{"compound": "hexagonal-diamond Ge", "space_group": "No. 194", "method": "GGA-PBEsol", "cell length a [Å]": 3.997, "lattice constant c [Å]": 6.587, "mass per unit volume [g/cm³]": 5.293, "nearest-neighbor distance averaged over all atoms [Å]": 2.452, "experiment": "Ge (Fd-3m): density = 5.33 g/cm³ (300 K, intrinsic); Ge (P63/mmc): a = 3.986, c = 6.577 Å (nanostructure, synchrotron X-ray diffraction)"}
{"compound": "BiSnSbTe4", "system": "isolated sheet, in-plane uniaxial ε = +2%, ⊥ shortest lattice translation", "method": "DFT-LDA", "electron effective mass [m_0]": 0.10}
{"compound": "InScO3", "space_group": "P3m1", "system": "+2.4% biaxial strain in the (11-20) plane, other dimensions held", "method": "GLLB-SC", "remark": "doubtful", "hole conductivity effective mass (directional harmonic mean) [m_0]": 1.536}
{"compound": "Mg5S3Se2", "space_group": "R3m", "method": "PET-MAD-S 1.6 (machine-learned potential)", "cell volume per atom [Å^3/atom]": 24.1}
{"compound": "phosgenite-type Pb2CO3Br2", "method": "GGA-PBEsol", "cell volume per atom [Å^3/atom]": 19.4, "experiment": "volume = 19.67 Å³/atom (diffraction)"}
{"compound": "Cu2TlSe2", "space_group": "I4/mmm", "system": "on the lattice of Cu2TlTe2", "method": "GGA-PBEsol", "N(E) within ~0.2 eV of E_F [states/eV per atom]": 0.447}
{"compound": "TiZrHfGeO8", "space_group": "No. 82", "system": "uniaxially strained by -0.75% along [001]", "method": "GGA-PBEsol", "cell length a [Å]": 4.915, "lattice constant c [Å]": 10.35, "mass per unit volume [g/cm³]": 6.883, "nearest-neighbor distance averaged over all atoms [Å]": 1.875, "minimum first-shell distance around Ti [Å]": 1.857, "first-shell Ti bond distance (max.) [Å]": 1.857}
{"compound": "sc As", "method": "GGA-PBEsol", "Poisson's ratio ν_H in the Hill approximation": 0.294, "polycrystalline P-wave velocity [km/s]": 4.839, "S-wave velocity of the polycrystalline material [km/s]": 2.612, "Debye temperature derived from elastic moduli [K]": 322.3, "experiment": "As (rhombohedral, R-3m): Debye temperature = 282 K"}
{"compound": "MoP", "space_group": "P-6m2", "system": "+1.12% shear strain between [1-100] and [11-20]", "method": "GGA-PBE", "N(E) within ~0.2 eV of E_F [states/eV per atom]": 0.413, "avg. Fermi velocity v_F [10⁵ m/s]": 5.939, "energy relative to the unstrained structure [meV/atom]": 0.619, "τ [GPa]": 1.209}
{"compound": "intermetallic Zn6GaBi", "space_group": "No. 166", "method": "GGA-PBE", "ΔE_f [eV atom⁻¹]": 0.12}
{"compound": "barium zirconium titanium oxide (Ba2ZrTiO6)", "space_group": "No. 123", "system": "external pressure of 8 GPa", "method": "rigid-ion Morse (force field)", "cell volume per atom [Å^3/atom]": 13.3}
{"compound": "hcp Cd", "method": "PET-OMAD-S (machine-learned potential)", "cell volume per atom [Å^3/atom]": 21.0, "experiment": "volume = 21.59 Å³/atom (diffraction)"}
{"compound": "Sn2GeO2", "space_group": "No. 119", "method": "PBE+D3(BJ)", "remark": "doubtful", "N(E) within ~0.2 eV of E_F [states/eV per atom]": 0.306}
{"compound": "cubic TiPbO3", "space_group": "No. 221", "system": "starting symmetry: Pmmm", "method": "GGA-PBEsol", "energy relative to the P4mm phase [meV/atom]": 16.02}
{"compound": "intermetallic TaCoW2", "space_group": "No. 216", "system": "+3% biaxial strain parallel to (001), zero out-of-plane strain", "method": "GGA-PBEsol", "remark": "not the ground state", "net magnetic moment μ [μB/atom]": 0.42}
{"compound": "aluminum niobium oxide (AlNbO4)", "space_group": "No. 4", "method": "SevenNet-l3i5 (machine-learned potential)", "remark": "without LO-TO splitting", "ω_max(Γ) [cm^-1]": 784}
{"compound": "lithium iron cobalt oxide (LiFe3Co2O8)", "space_group": "No. 160", "method": "PBE+U", "calculated E_CBM − E_VBM over the mesh k-points only (may exceed the true E_g, taken as 0 if below 0.1 eV) [eV]": 0.00}
{"compound": "strontium selenide (SrSe2)", "space_group": "No. 140", "method": "GGA-PBEsol", "mass per unit volume [g/cm³]": 5.082, "nearest-neighbor distance averaged over all atoms [Å]": 2.669, "cell length a [Å]": 6.351, "lattice constant c [Å]": 7.958, "average first-shell bond length around the Se site [Å]": 2.416}
{"compound": "cobalt nickel selenide (CoNiSe2)", "space_group": "No. 164", "system": "+2% biaxial strain parallel to (0001)", "method": "GGA-PBE", "cell volume per atom [Å^3/atom]": 15.6}
{"compound": "monoclinic NbTe2", "system": "external pressure of 6 GPa", "method": "r2SCAN+D3(BJ)+SOC", "calculated energy band gap [eV]": 0.00, "experiment": "NbTe2 (C2/m) at ambient pressure: band gap = 0 eV (a metal, no gap)"}
{"compound": "Mo2SSe3", "system": "isolated sheet, isotropic in-plane strain of +0.8%", "method": "optB86b-vdW", "calculated energy band gap [eV]": 1.39}
{"compound": "intermetallic Fe2Co3Ni3", "space_group": "No. 115", "system": "+0.5% biaxial strain parallel to (001)", "method": "DFT-LDA", "cell volume per atom [Å^3/atom]": 10.2}
{"compound": "Zn7SSe6", "space_group": "Imm2", "method": "mBJ", "calculated energy band gap [eV]": 2.89}
{"compound": "InAl2P3", "space_group": "P3m1", "system": "on the lattice of InAl2As3", "method": "PET-MAD-S 1.6 (machine-learned potential)", "elastic modulus C44 [GPa]": 34.13}
{"compound": "Na4Sb3Br3", "space_group": "No. 8", "method": "GGA-PBEsol", "average first-shell bond length around the Na site [Å]": 3.413}
{"compound": "hafnium titanium sulfide (HfTiS4)", "space_group": "No. 11", "method": "GGA-PBE", "cell volume per atom [Å^3/atom]": 19.0}
{"compound": "RbAu", "space_group": "Pm-3m", "system": "+0.75% biaxial strain in the (001) plane", "method": "GGA-PBE", "energy relative to the unstrained structure [meV/atom]": 0.258, "average of the two in-plane principal stresses (tension taken as positive) [GPa]": 0.173}
{"compound": "scandium indium nitride (ScInN2)", "space_group": "No. 12", "method": "mBJ", "hole conductivity effective mass (directional harmonic mean) [m_0]": 0.803}
{"compound": "BeCd2HgTe4", "space_group": "Pm", "method": "AM05", "remark": "doubtful: it includes the strain energy of another functional's geometry", "ΔE_f [eV atom⁻¹]": -0.20}
{"compound": "Cu", "system": "-1% biaxial strain parallel to (001)", "method": "revPBE", "remark": "doubtful: the differences between the cells may be largely numerical noise or rounding", "N(E) within ~0.2 eV of E_F [states/eV per atom]": 0.294}
{"compound": "strontium chromium platinum oxide (Sr6Cr5PtO18)", "space_group": "No. 156", "method": "r²SCAN", "highest spin magnetic moment among all atomic sites [Bohr magnetons]": 2.650}
{"compound": "zinc tantalum oxide (Zn4Ta2O9)", "space_group": "No. 165", "system": "+1% biaxial strain parallel to (10-10)", "method": "DFT-LDA", "cell volume per atom [Å^3/atom]": 10.7}